- HfSiGe2 in P-4m2, tetragonal: GGA-PBE volume 25 Å³ per atom
- MoS2, isolated sheet, +4.5% in-plane biaxial strain: DFT-LDA lowest optical phonon at the zone centre (negative if imaginary) 274.7 cm⁻¹
- Sn4SiGe3N8 in P1: mBJ electron effective mass 0.52 electron masses
- MoSnTi2S8 in C2/m, monoclinic: r²SCAN (remark: doubtful: it includes the strain energy of another functional's geometry) formation energy -1.0 eV per atom
- delta-WN in P-6m2, -1.6% uniaxial strain along [1-100]: GGA-PBE lattice constant a 2.839 Å, lattice constant c 2.924 Å, density 15.96 g/cm³, mean distance to the nearest neighbour 2.195 Å, shortest distance from W to its first shell of neighbours 2.195 Å, longest distance from W to its first shell of neighbours 2.206 Å; vs lab value: unstrained WN (P-6m2): a = 2.89, c = 2.83 Å (diffraction); unstrained WN (hexagonal, P-6m2): density = 15940 kg/m³
- Pd2CaP2 in I4/mmm, tetragonal: PET-OMat-S (machine-learned potential) lowest optical phonon at the zone centre (negative if imaginary) 60.44 cm⁻¹
- SnZnCu2O4 in P-3m1, trigonal, -0.8% biaxial strain parallel to (0001): GGA-PBEsol lattice constant a 3.221 Å, lattice constant c 11.51 Å, density 6.025 g/cm³, mean distance to the nearest neighbour 1.886 Å, shortest distance from O to its first shell of neighbours 1.763 Å, longest distance from O to its first shell of neighbours 1.877 Å
- gamma-GaSe: vdW-DF-cx volume 25 Å³ per atom; vs lab value: GaSe (P63/mmc): volume = 24.24 Å³/atom (diffraction)
- rocksalt ZrN in Fm-3m, cubic: r²SCAN formation energy -2.0 eV per atom; vs lab value: formation enthalpy = -365.5 kJ/mol (298 K)
- B31 NiSi, +1.6% biaxial strain parallel to (001): GGA-PBEsol density of states within about 0.2 eV of the Fermi level 0.240 states/eV per atom, energy relative to the unstrained cell 5.386 meV/atom, mean in-plane stress, positive in tension 4.619 GPa
- Fe2O3 in R-3c, rhombohedral, uniaxial [0001] strain of -1%: rigid-ion Morse (force field) volume 9 Å³ per atom; vs lab value: unstrained Fe2O3 (R-3c): volume = 10.06 Å³/atom (diffraction)
- RuHgP2 in R3m, rhombohedral: r²SCAN density of states within about 0.2 eV of the Fermi level 0.741 states/eV per atom, mean Fermi velocity 3.984 10⁵ m/s
- AlCo in R-3m, rhombohedral, uniaxial [11-20] strain of -0.75%: GGA-PBEsol lattice constant c 11.52 Å, density 5.987 g/cm³, mean distance to the nearest neighbour 2.461 Å, shortest distance from Al to its first shell of neighbours 2.461 Å, longest distance from Al to its first shell of neighbours 2.684 Å, mean transverse strain 0.242 %; vs lab value: unstrained AlCo (B2, Pm-3m): density = 6.14 g/cm³ (from lattice parameters)
- BiZnBa2Sb in Ima2, orthorhombic, -1.2% biaxial strain parallel to (100): DFT-LDA volume 33 Å³ per atom
- ordered Hf0.25Ti0.75O2 in P2/m, monoclinic, -1.5% biaxial strain parallel to (100): HSE computed smallest direct gap 3.760 eV
- scheelite-type HfGeO4, under uniaxial strain of +2.25% in the [110] direction, other dimensions fixed: GGA-PBE mean distance to the nearest neighbour 1.863 Å, shortest distance from Hf to its first shell of neighbours 2.145 Å, longest distance from Hf to its first shell of neighbours 2.298 Å
- PbMnBiO5 in C2/m, monoclinic: PBE+U formation energy -1.5 eV per atom
- InSe, sheet: GGA-PBEsol mean in-plane Young's modulus of the sheet 49.85 N/m
- ordered Mg3Sb1.5As0.5 in R-3m, rhombohedral: r²SCAN volume 27 Å³ per atom
- HfFe6Ga6 in Immm, +3% biaxial strain in the (001) plane: WC magnetic moment 0.8 μB per atom
- YScO3 in R32, rhombohedral: GGA-PBE density 4.544 g/cm³, mean distance to the nearest neighbour 2.162 Å, lattice constant a 5.598 Å, lattice constant c 14.69 Å, mean distance from the Y site to its 6 nearest neighbours 2.288 Å; vs lab value: YScO3 (perovskite, Pnma): density = 4.931 g/cm³ (from unit-cell volume)
- Ti3VO6 in R3: GGA-PBEsol lattice constant a 5.000 Å, lattice constant c 13.96 Å, density 4.788 g/cm³, mean distance to the nearest neighbour 1.976 Å, shortest distance from V to its first shell of neighbours 2.020 Å, longest distance from V to its first shell of neighbours 2.037 Å
- γ′-Fe4C: GGA-PBE elastic constant C44 26.64 GPa, largest spin moment on one atom 3.036 μB
- ScAuTe2 in P-3m1, trigonal: r²SCAN density 7.942 g/cm³, mean distance to the nearest neighbour 2.961 Å, lattice constant a 4.248 Å, lattice constant c 6.651 Å, mean distance from the Sc site to its 6 nearest neighbours 2.959 Å